Computed values

Calculations on ordered AlP0.5As0.25Sb0.25 in Pmm2 (at 6 GPa) with HSE06@PBE yield a calculated band gap of 0.95 eV.

Calculations on a two-dimensional crystal of MoReSe4 (-1% equibiaxial in-plane strain) with r2SCAN yield a density of states within about 0.2 eV of the Fermi energy of 0.367 states/eV per atom.

With PBEsol, we obtain for ordered Zn0.75Cd0.25Te in P6_3mc a m_h* (harmonic average over directions) of 0.206 m_e.

With GFN1-xTB (tight binding), we obtain for Ag7Cd in Cmmm (biaxially strained by +2% in the (010) plane) an energy relative to the unstrained structure of 3.332 meV/atom and a mean in-plane stress (negative in compression) of 1.332 GPa.

With PBEsol, we obtain for LiCaAuAl in F-43m a ρ_calc of 6.223 g/cm3, an avg. NN distance r_NN of 2.864 Å, an a of 6.613 Å and a mean Au-site bond distance (CN = 8) of 2.864 Å.

With rVV10, we obtain for GeSb2Se4 in R3m an E_form of -0.25 eV atom⁻¹.

Calculations on ZrRuSi in P-62m (ε_biax = +3% in the (11-20) plane, all other strains zero) with AM05 yield a density of states within about 0.2 eV of the Fermi energy of 0.471 states/eV per atom.

With r2SCAN, we obtain for a sheet of Hg2CrO4 a calculated band gap of 2.05 eV.

With r²SCAN+SOC, we obtain for Hg5Sn in R32 a calculated band gap of 0.00 eV.

Calculations on Mg2LiPd in Fm-3m with PET-OMat-S (machine-learned potential) yield an E_form of -0.47 eV atom⁻¹.

With PBE+U, we obtain for MgMnFeO4 in Pmn21 an a of 10.33 Å, a unit-cell edge length b of 5.268 Å and a lattice constant c of 5.760 Å.

In experiments on ZrSe3 (P21/m), a = 5.411, b = 3.749, c = 9.44 Å (on the paper's own axes). With r²SCAN+D3(BJ), we obtain for ZrSe3 in P21/m an a of 5.426 Å, a unit-cell edge length b of 3.759 Å, a lattice constant c of 9.474 Å, a ρ_calc of 5.687 g/cm3, an avg. NN distance r_NN of 2.539 Å and an angle β between the conventional lattice vectors a and c of 97.49 degrees.

Calculations on Ge2Bi2SeTe4 in Cm (biaxially strained by +2% in the (001) plane) with PBEsol yield a maximum distance from Se to its first-shell neighbors of 3.087 Å and an out-of-plane strain normal to (001) of -0.714 %.

With PBE+D3(BJ), we obtain for ordered In0.5Ga0.5S in P6_3mc (with the lattice vectors of InGaSe2) a C33 of 6.47 GPa and a C44 of 5.19 GPa.

With PBE, we obtain for HfSn2GeO8 in Cmm2 a m_h* (harmonic average over directions) of 1.649 m_e.

Experimentally, Na3PS4 (P-421c) has a band gap of 4.05 eV (powder, UV-vis diffuse reflectance). With HSE06@PBE, we obtain for c-Na3PS4 a calculated lowest direct band-gap energy E_dir of 3.342 eV.

Calculations on Li2PbNAs in P4/mmm (ε_biax = +1% in the (001) plane, all other strains zero) with LDA yield a calculated band gap of 0.00 eV.

With PBEsol, we obtain for TiCoSi in P-62m (uniaxial strain ∥ [0001]: -0.75%) a volume per atom of 12.6 Å³ per atom.

With PBE+D3, we obtain for ordered Mg0.375Zn0.625S0.5Se0.5 in Pm (uniaxial strain ∥ [010]: -1.5%) a m_e* of 0.16 m_e.

Calculations on ordered Hf0.5Zr0.5NbN2 in Pmm2 with r2SCAN yield a ρ_calc of 9.474 g/cm3, an avg. NN distance r_NN of 2.232 Å, an a of 3.063 Å, a unit-cell edge length b of 5.515 Å, a lattice constant c of 5.309 Å and a mean Zr-site bond distance (CN = 6) of 2.261 Å.

Calculations on WRuO4 in Cmmm (-2.4% biaxial strain in the (001) plane) with PBE yield a density of states within about 0.2 eV of the Fermi energy of 0.618 states/eV per atom, an energy relative to the unstrained structure of 14.63 meV/atom and a mean in-plane stress (negative in compression) of -8.058 GPa.

Calculations on ordered Ga0.5Al0.5As0.5Sb0.5 in Pmm2 with r²SCAN+D3(BJ) yield a volume per atom of 25.5 Å³ per atom.

With PBE, we obtain for Pb2HfGeN4 in Cm (+3% uniaxial strain along [100]) a m_h* (harmonic average over directions) of 0.870 m_e, an energy relative to the unstrained structure of 5.770 meV/atom and a σ (uniaxial, tension positive) of 3.738 GPa.

With PBE, we obtain for SrBaHf2O6 in P4/mmm (-0.8% biaxial strain in the (110) plane) a calculated lowest direct band-gap energy E_dir of 3.869 eV.